Simulation summary

## cubic CsPbBr3 (space group Pm-3m, No. 221)
r2SCAN results
hole conductivity effective mass (directional harmonic mean): 0.175 m_0
Voigt–Reuss–Hill shear modulus: 9.26 GPa
aggregate Young's modulus Y (VRH): 24.24 GPa
elastic tensor component C11: 49.71 GPa
elastic tensor component C12: 6.88 GPa
lab value: CsPbBr3 (Pnma): hole mass 0.24 m_e (single crystal, angle-resolved photoelectron spectroscopy), Young's modulus 15.8 GPa

## Li5NBr2 (space group Immm, No. 71), biaxially strained by +3% in the (001) plane, cell otherwise fixed
r2SCAN results
calculated E_g: 2.54 eV

## As2Se3 (space group C2/m), -1% uniaxial strain along [010]
HSE06+D3 results
calculated minimum direct band gap: 1.172 eV
strain energy: 0.699 meV/atom
σ (uniaxial, tension positive): -0.939 GPa
lab value: unstrained As2Se3 (phase not stated): smallest direct gap 2.2 eV (single crystal, optical absorption and photoconduction)

## Pt3Co5Pd2 (space group P3m1, No. 156), lattice parameters set to Fe3Co5Pd2 values
PBEsol results
total magnetic moment per atom: 1.04 μB/atom

## C10H20MgO12 (space group P-1, No. 2), P = 1.5 GPa
r²SCAN+D3(BJ) results
remark: without LO-TO splitting
highest phonon wavenumber at q = 0 (without LO–TO splitting): 3622 cm-1

## ordered ZnSn0.5Ge0.5As2 (space group Ama2, No. 40)
r2SCAN results
DOS within ~0.4 eV of E_F: 0.099 states/eV per atom
E − E(I-4 ordering): 37.81 meV/atom

## Au2InBi (space group P4/mmm, No. 123)
HSEsol results
calculated E_g: 0.00 eV

## Ba5Sb2OTe (space group P4/mmm)
HSE06 results
ΔE_f: -1.74 eV/atom

## Mo2ReS4Se2 (space group Cm, No. 8)
r²SCAN+D3(BJ) results
volume: 18.8 Å^3/atom

## Co2Au5Si (space group Pbam, No. 55)
MS0 results
remark: doubtful: it includes the strain energy of another functional's geometry
ΔE_f: 0.08 eV/atom

## Y2BiSe (space group Fd-3m, No. 227)
PET-OMat-S (machine-learned potential) results
Voigt–Reuss–Hill shear modulus: 32.04 GPa
aggregate Young's modulus Y (VRH): 82.34 GPa
elastic tensor component C11: 150.0 GPa
elastic tensor component C12: 20.71 GPa
elastic tensor component C44: 19.19 GPa
Poisson's ratio (Hill): 0.285

## CrHfCN (space group I-4m2, No. 119)
r2SCAN results
total magnetic moment per atom: 0.66 μB/atom

## Co2Ni2Cu3 (space group Imm2, No. 44), -1% strain applied along the [001] axis
EAM (force field) results
strain energy: 0.716 meV/atom
σ (uniaxial, tension positive): -2.080 GPa

## BSe (space group P63/mmc, No. 194)
LDA results
volume: 12.7 Å^3/atom

## ThS2 (space group P4/nmm, No. 129)
PBEsol results
softest optical mode frequency at q = 0 (negative if unstable): 44.88 cm-1

## GeO2 (space group C2/m, No. 12)
PBEsol results
volume: 21.5 Å^3/atom
lab value: GeO2 (P42/mnm): volume 9.20 Å³/atom (diffraction)